{"compound": "C10H15NO3", "space_group": "P21, No. 4", "method": "r²SCAN+rVV10", "field gradient Vzz (N) [×10²¹ V/m²]": -7.31, "field gradient's asymmetry (N)": 0.05, "quadrupole coupling size (N) [MHz]": 3.61, "highest NQR line (N) [MHz]": 2.76}
{"compound": "C14H24Si2", "space_group": "C2/m, No. 12", "method": "r²SCAN+rVV10", "mean Bader basin volume (Si) [Å³]": 4.5, "mean Bader basin volume (C) [Å³]": 14.1, "mean Bader basin volume (H) [Å³]": 7.1}
{"compound": "Gd3CI3", "space_group": "P21/m", "method": "r²SCAN+rVV10", "calculated least direct gap slope with log volume [eV]": 0.76, "log moment slope with log volume": 0.03, "hydrostatic bulk modulus [GPa]": 35.1}
{"compound": "PbCuIrO5", "space_group": "C2/c", "method": "r²SCAN", "states at Fermi level with spin-orbit coupling [per eV per atom]": 0.18}
{"compound": "Mn4Cu3EuO12", "space_group": "Im-3, No. 204", "method": "r²SCAN+U", "colour CIELAB (L*)": 56, "colour CIELAB (a*)": 2, "colour CIELAB (b*)": -9, "colour CIELAB (C*)": 9}
{"compound": "Sr2Bi2O5", "space_group": "Pnma", "method": "r²SCAN", "elastic constant (C11) [GPa]": 62.6, "elastic constant (C12) [GPa]": 30.2, "elastic constant (C13) [GPa]": 22.0, "elastic constant (C22) [GPa]": 141, "elastic constant (C23) [GPa]": 36.2, "elastic constant (C33) [GPa]": 99.7}
{"compound": "Bi2LaO6", "space_group": "P-31m, No. 162", "method": "r²SCAN", "plasma frequency [eV]": 1.62, "rms Fermi velocity [×10⁵ m/s]": 1.98, "resistivity times mean free path [×10⁻¹⁶ Ω m²]": 40.4, "lowest plasma frequency [eV]": 0.73, "highest plasma frequency [eV]": 1.91, "resistivity times mean free path along best axis [×10⁻¹⁶ Ω m²]": 30.0}
{"compound": "CoTlCs2F6", "space_group": "Immm, No. 71", "method": "r²SCAN+U", "energy above hull [meV/atom]": 21, "density [g/cm³]": 5.55, "formation energy with spin-orbit coupling [eV/atom]": -2.515}
{"compound": "Na2AgF6", "space_group": "P21/c", "method": "r²SCAN shifted to the HSE06 gap", "refractive index at long wavelengths": 1.73, "electronic permittivity": 2.98, "refractive index at 589 nm": 1.82, "birefringence at long wavelengths": 0.076, "birefringence at 589 nm": 0.102, "onset of direct absorption at 1 per μm [eV]": 2.67}
{"compound": "TcCs3H8", "space_group": "I-42m, No. 121", "method": "r²SCAN", "formation energy [eV/atom]": -0.3}
{"compound": "C4H5N3S", "space_group": "P21/c, No. 14", "method": "r²SCAN+rVV10", "volume [Å³/atom]": 11, "experiment": "volume 11.17 Å³/atom (150 K, diffraction)"}
{"compound": "MnKP4O12", "space_group": "C2/m, No. 12", "method": "r²SCAN+U", "remark": "elastically unstable", "elastic constant (C46) [GPa]": -8.3}
{"compound": "CuPbAsS3", "space_group": "Pmn21, No. 31", "method": "r²SCAN", "electron density of states mass [m_e]": 0.84, "effective density of conduction states at 300 K [per cm³]": 1.9e+19, "distance to the next conduction band [eV]": 0.17, "hole mass [m_e]": 0.95, "hole density of states mass [m_e]": 1.2, "effective density of valence states at 300 K [per cm³]": 3.5e+19}
{"compound": "HfPt5P", "space_group": "P4/mmm", "method": "r²SCAN", "nearest neighbours (Pt–P) [Å]": 2.46, "nearest neighbours (Hf–Pt) [Å]": 2.82}
{"compound": "Al3PtSc4", "space_group": "P4/mmm, No. 123", "method": "r²SCAN", "width of hyperbolic range [eV]": 0.00, "mean interband ε2 from 800 to 2500 nm": 28}
{"compound": "CuPdV", "space_group": "P4/nmm, No. 129", "method": "r²SCAN", "electrons per atom (filled shells, V 3d)": 3.9, "band centre from the Fermi level (filled shells, V 3d) [eV]": -1.94, "electrons per atom (filled shells, Pd 4d)": 9.3, "band centre from the Fermi level (filled shells, Pd 4d) [eV]": -3.72, "electrons per atom (filled shells, Cu 3d)": 9.8, "band centre from the Fermi level (filled shells, Cu 3d) [eV]": -2.66}
{"compound": "Sr2VO9P2", "space_group": "Cc, No. 9", "method": "HSE", "calculated band gap [eV]": 3.0}
{"compound": "C17H11NO4", "space_group": "P-1", "method": "r²SCAN+rVV10", "nearest neighbours (C–H) [Å]": 1.08, "nearest neighbours (C–O) [Å]": 1.21, "nearest neighbours (C–C) [Å]": 1.38, "nearest neighbours (C–N) [Å]": 1.40}
{"compound": "Au4Sn5Bi", "space_group": "Immm", "method": "r²SCAN", "field gradient Vzz (Bi) [×10²¹ V/m²]": 21.5, "field gradient's asymmetry (Bi)": 0.36, "quadrupole coupling size (Bi) [MHz]": 220, "highest NQR line (Bi) [MHz]": 36.2}
{"compound": "CaCu2Si", "space_group": "P63/mmc", "method": "r²SCAN", "interband ε2 (0.5 eV)": 16, "interband ε2 (0.75 eV)": 13, "interband ε2 (1 eV)": 8.0, "interband ε2 (1.25 eV)": 9.7, "interband ε2 (1.5 eV)": 16, "interband ε2 (2 eV)": 11}
{"compound": "HfMoC2", "space_group": "R3m", "method": "r²SCAN", "wavelength (dip in reflectance) [nm]": 470, "reflectance (dip in reflectance) [%]": 45}
{"compound": "NiSiAsP2", "space_group": "Cm, No. 8", "method": "r²SCAN", "absorption of a small sphere in water (400 to 700 nm) [μm²/μm³]": 9.7, "absorption of a small sphere in water (700 to 1350 nm) [μm²/μm³]": 6.6}
{"compound": "KIBr4", "space_group": "I4/mcm", "method": "r²SCAN+rVV10", "mean electron effective mass [m_e]": 0.58}
{"compound": "Zr2PtGa8", "space_group": "P4/mmm", "method": "r²SCAN", "mean Bader charge (Zr) [e]": 1.33, "mean Bader charge (Pt) [e]": -1.40, "mean Bader charge (Ga) [e]": -0.16}